DFT results

monoclinic C₄H₅F₂NO₂ (space group P2₁/c), at 1.5 GPa
functional: DFT (LDA)
calculated smallest valence-to-conduction band gap at the same k-point: 5.455 eV

rhombohedral Sc₃Y₂Ga₂N₇ (space group R3m), on the lattice of Sc3In2Ga2N7
functional: HLE16
calculated smallest valence-to-conduction band gap at the same k-point: 1.441 eV

orthorhombic SrPdS₂O (space group Cmcm), on the lattice of SrNiS2O
functional: HISS+SOC
remark: doubtful: it relaxed to a cell whose proportions differ from the given one's by over 8%
calculated smallest valence-to-conduction band gap at the same k-point: 0.956 eV

orthorhombic Ca₂CdPBi (space group Cmc2₁)
functional: evGW@r2SCAN
calculated smallest valence-to-conduction band gap at the same k-point: 1.275 eV

monoclinic CrGaSe₃ (space group P2₁/m), spins alternating (010) planes
functional: CAM-B3LYP
calculated smallest valence-to-conduction band gap at the same k-point: 4.396 eV
maximum site-projected spin moment: 3.104 μ_B

beta-indium monoselenide, +3.6% shear strain between [1-100] and [11-20]
functional: r2SCAN+D3(BJ)
calculated smallest valence-to-conduction band gap at the same k-point: 0.854 eV
experiment: unstrained InSe (P63/mmc): band gap = 1.27 eV (300 K, optical absorption)

orthorhombic CaN₆ (space group Fddd), -1.2% biaxial strain in the (100) plane
functional: hybrid DFT (HSE06)
calculated smallest valence-to-conduction band gap at the same k-point: 4.718 eV
strain-induced change in total energy: 1.249 meV per atom
mean in-plane stress σ∥ (positive = tensile): -0.930 GPa

monoclinic K₂PbGe₂Te₄ (space group C2/m)
functional: DFT-PBEsol
calculated smallest valence-to-conduction band gap at the same k-point: 0.902 eV

orthorhombic Cu₂ZnGeSe₄ (copper zinc germanium selenide) (space group Pmn2₁), on the lattice of Cu2ZnSiSe4
functional: hybrid DFT (HSE06)
calculated smallest valence-to-conduction band gap at the same k-point: 1.079 eV
median optical transition energy: 5.315 eV
experiment: unstrained Cu2ZnGeSe4 (I-4): band gap = 1.38 eV (powder, diffuse reflectance)

HfOI2 (space group R3m), at 0.5 GPa
functional: r2SCAN+D3(BJ)
calculated smallest valence-to-conduction band gap at the same k-point: 1.384 eV

monoclinic Na₄AlGaF₁₀ (space group C2/m), +3.6% shear strain between [100] and [010]
functional: hybrid DFT (HSE06)
calculated smallest valence-to-conduction band gap at the same k-point: 8.254 eV
median optical transition energy: 18.15 eV

Nb2MoO8 (space group C2/m)
functional: DFT (r2SCAN)
calculated smallest valence-to-conduction band gap at the same k-point: 0.891 eV

triclinic ordered ZnAs₀.₇₅P₁.₂₅ (space group P1), on the lattice of Cd4As3P5
functional: DFT (r2SCAN)
calculated smallest valence-to-conduction band gap at the same k-point: 1.528 eV

Ga2SiSe (space group I-42d)
functional: hybrid DFT (HSE06)
calculated smallest valence-to-conduction band gap at the same k-point: 1.880 eV
median optical transition energy: 4.590 eV

cubic Mg₆SnO₈ (space group Fm3̄m), -1.5% biaxial strain in the (001) plane
functional: DFT-PBEsol
calculated smallest valence-to-conduction band gap at the same k-point: 3.792 eV

TiSOCl6 (space group P-1), at 1 GPa
functional: TASK
calculated smallest valence-to-conduction band gap at the same k-point: 3.091 eV

tetragonal Sr₂Sc₂O₅ (space group P4/mmm), -2% uniaxial strain along [100]
functional: DD-RSH-CAM
calculated smallest valence-to-conduction band gap at the same k-point: 4.860 eV

monoclinic C₅H₅ClIAs (space group P2₁/m), at 2 GPa
functional: DFT (r2SCAN)
calculated smallest valence-to-conduction band gap at the same k-point: 2.531 eV

tetragonal Mg₂Ti₂Ir₂InAl (space group P4̄m2), +0.5% biaxial strain in the (001) plane
functional: evGW0@r2SCAN
calculated smallest valence-to-conduction band gap at the same k-point: 1.399 eV
median optical transition energy: 3.025 eV

triclinic Zn₄HgSeTe₄ (space group P1), +2.4% biaxial strain in the (001) plane, other dimensions held
functional: r2SCAN0
calculated smallest valence-to-conduction band gap at the same k-point: 2.205 eV

orthorhombic Pb₄GaTaO₈ (space group Cmmm), at 2 GPa
functional: GAM
calculated smallest valence-to-conduction band gap at the same k-point: 1.973 eV

rhombohedral Ba₆Pd₅O₁₅ (space group R32)
functional: HSE12s
remark: doubtful: a missing or small moment may come from starting with too little spin, or none
calculated smallest valence-to-conduction band gap at the same k-point: 1.625 eV

CsKTeSe (space group P3m1), +2.4% uniaxial strain along [11-20], other dimensions held
functional: hybrid DFT (HSE06)
calculated smallest valence-to-conduction band gap at the same k-point: 1.812 eV
harmonic mean of the directional hole effective masses: 1.829 m₀
strain-induced change in total energy: 1.698 meV per atom
σ_uniaxial (tensile > 0): 0.519 GPa

ScIn5B2N8 (space group P3m1)
functional: LAK
calculated smallest valence-to-conduction band gap at the same k-point: 0.602 eV